First-principles data

PBE+D3(BJ) gives Li5SbO (No. 216) a computed smallest direct gap of 0.752 eV.
HSEsol predicts that PbTi2SnO6 (No. 99) ((110)-plane biaxial strain: -0.75%) has a computed band gap of 1.89 eV.
LDA gives YSc2N3 (No. 63) (-1.5% uniaxial strain parallel to [010]) an effective mass of electrons of 0.35 m0.
Experiment gives Zn0.6Mg0.4O (alloy, wurtzite, P63mc) an optical gap of 4.35 eV (film, 298 K, approximate, excitonic absorption edge, barrier layers, optical transmittance). HSE06@PBE predicts that Mg2Zn3O5 (No. 8) (+1.5% uniaxial strain parallel to [100]) has a computed band gap of 3.45 eV.
LDA predicts that Ba3Zr2O7 (No. 139) has a volume of 15.5 Å^3/atom.
PBEsol predicts that Y5Bi3 (No. 193) (same cell size and shape as Y5Sb3) has a N(E) within ~0.4 eV of E_F of 0.726 states/eV per atom.
LDA gives a freestanding sheet of CoNiBr4 (isotropic in-plane strain of +2.25%) a WF of 5.85 eV.
PBE predicts that W4GeSi7 (No. 6) ((001)-plane biaxial strain: +1.6%) has a longest Ge–X distance (X = first-shell neighbor) of 2.714 Å and a lattice strain Δd/d_0 of the (001) planes of -0.534 %.
Experiment gives SrZrO3 (Pnma) a formation enthalpy of -1767.3 kJ/mol, or -3.6634 eV/atom (298 K). r2SCAN+rVV10 gives strontium zirconate (SrZrO3) (No. 127) (remark: doubtful: it includes the strain energy of another functional's geometry) a formation energy from the elements of -3.69 eV per atom.
PBE predicts that Sm3Ni4Si4 (No. 217) has a formation energy from the elements of -0.71 eV per atom.
MACE-MPA-0 (machine-learned potential) predicts that Sr2RuNbO6 (No. 123) (pressure: 4.5 GPa) has a volume of 12.8 Å^3/atom.
PBEsol gives HfZrS4 (No. 11) a density of 5.670 g/cm3, a mean nearest-neighbour (NN) spacing of 2.543 Å, a length of lattice vector a of 6.499 Å, a lattice constant b of 3.753 Å, a c-axis length of 10.05 Å and a lattice angle β of the conventional cell of 108.0 degrees.
PBEsol gives Fe5Co2MnNi2 (No. 123) a volume of 10.9 Å^3/atom.
PBE gives WTi2VO8 (No. 12) ((010)-plane biaxial strain: -0.5%) a longest O–X distance (X = first-shell neighbor) of 2.042 Å and a lattice strain Δd/d_0 of the (010) planes of 0.371 %.
PBE gives W4N3 (No. 139) (remark: doubtful: it includes the strain energy of another functional's geometry) a formation energy from the elements of 0.11 eV per atom.
rVV10 predicts that WMo2ReS8 (No. 187) (+3% uniaxial strain parallel to [11-20]) has a N(E) within ~0.4 eV of E_F of 0.270 states/eV per atom.
In the lab, unstrained MgTe (P63mc) shows a volume of 33.00 Å³/atom (diffraction). BLYP gives NiAs-type MgTe (P63/mmc) (+2% biaxial strain in the (10-10) plane) a volume of 29.1 Å^3/atom.
MACE-MPA-0 (machine-learned potential) gives FeCoCu (No. 156) (remark: without LO-TO splitting) a highest phonon wavenumber at q = 0 (without LO–TO splitting) of 224 cm-1.
PBE+D3(BJ) gives HfNbSn2S8 (Cm) a formation energy from the elements of -0.90 eV per atom.
r2SCAN+rVV10 gives NbFeBi (F-43m) (on the lattice of NbFeSb) a magnetization M of 0.00 Bohr magnetons per atom.
LDA predicts that B2 CaTl (+2.25% [001]/[110] shear strain) has a N(E) within ~0.2 eV of E_F of 0.472 states/eV per atom, a mean Fermi velocity ⟨v_F⟩ of 8.987 10⁵ m/s, an energy difference ΔE with respect to the unstrained lattice of 1.623 meV per atom and a shear stress component of 0.871 GPa.
rSCAN gives AuBi3 (No. 123) (remark: doubtful) a mean Fermi velocity ⟨v_F⟩ of 11.49 10⁵ m/s.
PET-OMat-S (machine-learned potential) predicts that Cd4SeTe3 (No. 160) ((10-10)-plane biaxial strain: +2%) has a volume of 35.4 Å^3/atom.
WC predicts that La-123 (Ba2LaCu3O7) (No. 47) (+1.6% biaxial (001) strain at constant perpendicular cell length) (remark: doubtful) has a N(E) within ~0.4 eV of E_F of 0.391 states/eV per atom.
PBE0@PBE predicts that SnSiS4 (No. 82) has a computed band gap of 3.91 eV.
PBE predicts that Ga4SnO8 (No. 12) has a length of lattice vector a of 12.34 Å, a lattice constant b of 3.138 Å, a c-axis length of 9.726 Å, a density of 5.557 g/cm3, a mean nearest-neighbour (NN) spacing of 1.913 Å and a lattice angle β of the conventional cell of 123.5 degrees.
r²SCAN gives Al2NP (No. 8) a harmonic mean of the directional hole effective masses of 0.456 m0.
PBE gives Ni5Zn4Ga (No. 83) a formation energy from the elements of -0.27 eV per atom.
PBEsol gives Sr2HfZrO6 (P4/mmm) (on the lattice of Ba2HfZrO6) (remark: without LO-TO splitting) a highest phonon wavenumber at q = 0 (without LO–TO splitting) of 746 cm-1.
BKS (force field) gives fluorite silica an energy relative to the I4/mmm phase of 695.0 meV per atom.
PBEsol gives CuBiO2 (No. 99) a N(E) within ~0.2 eV of E_F of 0.183 states/eV per atom and a mean Fermi velocity ⟨v_F⟩ of 5.341 10⁵ m/s.
SevenNet-0 (machine-learned potential) gives InPOF5 (No. 12) a formation energy from the elements of -2.27 eV per atom.